DFT results

Sr7Pb3N2 (space group Cmmm) | Boltzmann equation in the hybrid HSE06 | fractional contribution of the wave-like channel to κ_ph at T = 300 K (BTE, HSE06 force constants) 10.38 % | average phonon linewidth as a percentage of frequency at 300 K from a BTE calculation at the HSE06 level 3.10 %
TiSn2 (space group Fddd) | r2SCAN with the coupling to phonons | Sommerfeld constant γ from r2SCAN 8.72 mJ/(mol K²)
Ca2ZnN (space group Cmcm) | DFT (r2SCAN) | density 3.25 g/cc | decomposition energy (negative if stable) 62 meV per atom | atomisation energy per atom 3.27 eV per atom | density of states at the Fermi energy 0.35 per eV per atom
(151)-oriented Sc3MgIn surface (space group Cmcm, No. 63) | DFT (r2SCAN) | WF 3.82 eV
CuCd2InS4 (space group I-42m, No. 121) | DFT (r2SCAN) | clamped-ion permittivity ε_∞ computed with the r2SCAN functional 7.13
TiSn4O10 (space group P-421m), (201) surface | r2SCAN+rVV10 | surface energy σ 1.68 J/m2
C-type FeP3O9 | r2SCAN+U | formation energy -2.30 eV per atom
Th4Os2Br3 (space group P-3m1) | Eliashberg theory (on r2SCAN's linear response, with PBEsol's spin-orbit correction) | electron–phonon coupling constant times mean square phonon energy (r2SCAN, including any spin–orbit correction) 49 meV² | α²F-weighted log-average phonon energy from r2SCAN, including any correction for SOC 6.6 meV
Ca4MgSn3 (space group I4/mcm, No. 140) | r2SCAN+rVV10 | formation energy -0.73 eV per atom
rh-In2O3 | r2SCANh | calculated direct band gap 2.68 eV | calculated E_g^SOC 2.68 eV | density 7.31 g/cc | decomposition energy (negative if stable) 21 meV per atom; vs lab value: optical gap = 3.7 eV (corundum (α)), density = 7.311 g/cm³ (hexagonal); In2O3 (Ia-3): band gap = 2.95 eV (ceramic, diffuse reflectance)
BaGeTeO6 (space group P312, No. 149) | DFT (r2SCAN) | net spin moment 0.00 μB per atom
α-Ta2C (space group P-3m1) | DFT (r2SCAN) | B_0 273 GPa